{"formula": "rock-salt MgS", "sg": "Fm-3m, no. 225", "case": "uniaxial strain ε = -1.5% along [001]", "xc": "DFT (PBEsol)", "cell volume per atom [Å³/atom]": 17.2, "experimental value": "unstrained MgS (Fm-3m): volume = 17.61 Å³/atom (diffraction)"}
{"formula": "Be", "sg": "P6₃/mmc, no. 194", "xc": "DFT (PBEsol)", "cell volume per atom [Å³/atom]": 7.9, "experimental value": "volume = 8.11 Å³/atom (diffraction)"}
{"formula": "Li₂GeO₃", "sg": "Cmc2₁, no. 36", "xc": "PET-OMat-S+D3(BJ) (machine-learned potential)", "frequency of the lowest Γ-point optical mode (negative values denote imaginary frequencies) [cm⁻¹]": 147.6}
{"formula": "zinc-blende SiGe", "sg": "F-43m, no. 216", "case": "at a pressure of 6 GPa", "xc": "DFT (LDA)", "cell volume per atom [Å³/atom]": 19.5}
{"formula": "ZrSnS₄", "case": "two-dimensional crystal, +2% in-plane uniaxial strain perpendicular to the shortest lattice vector, other dimensions fixed", "xc": "MACE-MPA-0 (machine-learned potential)", "remark": "without LO-TO splitting", "maximum zone-center phonon frequency (no LO-TO splitting) [cm⁻¹]": 294}
{"formula": "GeSi₃C₃Sn", "sg": "P3m1, no. 156", "case": "+1% (0001) biaxial strain", "xc": "rev-vdW-DF2", "out-of-plane strain ε⊥ for the (0001) orientation [%]": -0.163}
{"formula": "LiNbO3-type MgSnO₃", "case": "uniaxial strain ε = -3% along [0001]", "xc": "rigid-ion Morse (force field)", "remark": "without LO-TO splitting", "maximum zone-center phonon frequency (no LO-TO splitting) [cm⁻¹]": 814}
{"formula": "Ca4Nb2O9", "sg": "P-3m1", "xc": "DFT (PBE)", "E_f [eV/atom]": -2.86}